InAlPAs [Pmm2], at 0.5 GPa / PBE+D3(BJ) / volume: 23.8 Å³/atom
Na4NiFe2O6 [C2/m] / PBE+U / formation energy: -1.53 eV/atom
Ru₂CoPd [P4/mmm], fixed Fe₂CoPd cell / GGA-PBE (remark: doubtful) / net magnetic moment: 0.40 μB/atom
KSnAs [P6₃/mmc] / SevenNet-l3i5 (machine-learned potential) (remark: without LO-TO splitting) / highest zone-center phonon frequency: 154 cm-1
Hg₂SnSe₄ [I4̄], under biaxial strain of -3% in the (001) plane, other dimensions fixed / LDA / mean distance to the nearest neighbour: 2.561 Å / shortest distance from Se to its first shell of neighbours: 2.536 Å / longest distance from Se to its first shell of neighbours: 2.625 Å
ordered K₀.₅Li₀.₅NbO₃ [R32], pressure: 3 GPa / GGA-PBEsol / change in volume: -2.203 %
HfGeSi₄N₈ [I4̄], ε_biax = -3% in the (001) plane / GFN1-xTB (tight binding) / volume: 11.1 Å³/atom
Fe₄CoPdNi₂ [Amm2], under biaxial strain of +4.5% in the (001) plane, other dimensions fixed / PET-OMat-S (machine-learned potential) / energy relative to the unstrained cell: 46.46 meV/atom / mean in-plane stress, positive in tension: 12.95 GPa
Gd₂SiMoO₈ [I4̄] / GGA-PBEsol / volume: 11.8 Å³/atom
CaMg2As2 [P-3m1], +0.8% biaxial strain in the (0001) plane / GGA-PBEsol / lattice constant a: 4.372 Å / lattice constant c: 7.006 Å / density: 3.415 g/cm³ / mean distance to the nearest neighbour: 2.737 Å / shortest distance from As to its first shell of neighbours: 2.656 Å / longest distance from As to its first shell of neighbours: 3.059 Å; vs observed: unstrained CaMg2As2 (Al2CaSi2 type, P-3m1): density = 3.4 g/cm³ (X-ray density); unstrained CaMg2As2 (CaAl2Si2 type, trigonal, P-3m1): a = 4.34, c = 7.13 Å (literature diffraction)
TaTi5C4Si2 [P-3m1], +6.75% shear strain between [1-100] and [11-20] / LDA / mean distance to the nearest neighbour: 2.158 Å / shortest distance from Ta to its first shell of neighbours: 2.171 Å / longest distance from Ta to its first shell of neighbours: 2.223 Å
ordered W₀.₂₅Mo₀.₇₅S₁.₅Se₀.₅ [P3m1], ε_biax = +1% in the (0001) plane / PBE+D3(BJ) / strain normal to the (0001) plane: -0.350 %
SnPt₂Se₆, nanosheet, fixed SnPt₂S₆ cell / HSE / electron affinity: 4.28 eV
CsCl-type PdIn, ε_biax = +3% in the (001) plane / WC / lowest optical phonon at the zone centre (negative if imaginary): 130.4 cm⁻¹
ordered Sn₀.₅Si₀.₅O₂ [C222₁] / GGA-PBE / longest distance from Si to its first shell of neighbours: 1.643 Å
SrBaTi2O6 [Fm-3m] / GGA-PBE / density: 5.489 g/cm³ / mean distance to the nearest neighbour: 2.155 Å / lattice constant a: 7.959 Å / mean distance from the Ba site to its 8 nearest neighbours: 2.814 Å
ordered In₀.₈Ga₀.₂P₀.₄Sb₀.₆ [R3m], +0.8% uniaxial strain parallel to [0001] / PET-OMat-S (machine-learned potential) / energy relative to the unstrained cell: 0.445 meV/atom / uniaxial stress, positive in tension: 0.585 GPa
ScV₂N₂Br [P6̄m2], under uniaxial strain of +4.5% in the [11̄00] direction, other dimensions fixed / GGA-PBEsol / density of states within about 0.2 eV of the Fermi level: 0.779 states/eV per atom / energy relative to the unstrained cell: 20.96 meV/atom / uniaxial stress, positive in tension: 11.22 GPa
In₆GaSbAs₆ [R3m], pressure: 1 GPa / WC / volume: 28.3 Å³/atom
LuYSc₂O₆ [R32] / GGA-PBE / mean electron effective mass: 0.54 m_e
CdB₂I₈ [P3̄m1], fixed ZnB₂I₈ cell / PBEsol+D3(BJ) / hole mass (harmonic mean over directions): 1.173 m_e
ZnO, nanosheet, biaxially strained in plane by +1.5% / PBE+D4+U / electron affinity: 3.35 eV
Mg₆AuSb [Amm2] / GGA-PBEsol / volume: 21.4 Å³/atom
Na2SO [P31m] / HSE06@PBE / theoretical band gap: 2.36 eV